Calculated properties

| crystal | symmetry | case | experiment | method | result |
|---|---|---|---|---|---|
| KSrCO3F | P-6m2 | +4.5% uniaxial strain along [0001] | unstrained KSrCO3F (P-6m2): optical gap 6.36 eV (single crystal, UV transmission cut-off wavelength) | r2SCAN meta-GGA | theoretical minimum direct band gap 4.586 eV |
| Co2ZrSi2 | I4/mmm | - | - | DFT (PBEsol) | mean atomic volume 13.1 Å3/atom |
| TaMoS2Te2 | P3m1 | at 3 GPa | - | PBE+D3(BJ) | electronic density of states near the Fermi level (within about 0.2 eV) 0.666 states/eV per atom |
| SnPbO3 | Amm2 | -3.6% biaxial strain in the (001) plane, other dimensions held | - | CHGNet 0.3.0 (machine-learned potential) | total energy per atom referenced to zero strain 36.33 meV/atom; mean biaxial stress (tension positive) -12.74 GPa |
| ordered W0.5Mo0.5O3 | P4mm | +1% biaxial strain in the (001) plane | - | r2SCAN meta-GGA | cell length a 5.348 angstrom; density 5.489 g/cm^3; distance from molybdenum to the furthest atom in its first coordination sphere 1.907 angstrom; out-of-plane strain ε⊥ for the (001) orientation -0.960 % |
| MoReTe4 | - | 2D form | - | DFT (PBEsol) | electronic density of states near the Fermi level (within about 0.2 eV) 0.359 states/eV per atom |
| WCo2 | Fd-3m | - | - | DFT (PBEsol) | mean atomic volume 11.6 Å3/atom |
| ordered Ge0.25Si0.75C | P3m1 | -1.5% uniaxial strain along [0001] | - | GFN1-xTB (tight binding) | conduction-band effective mass 0.61 m_e |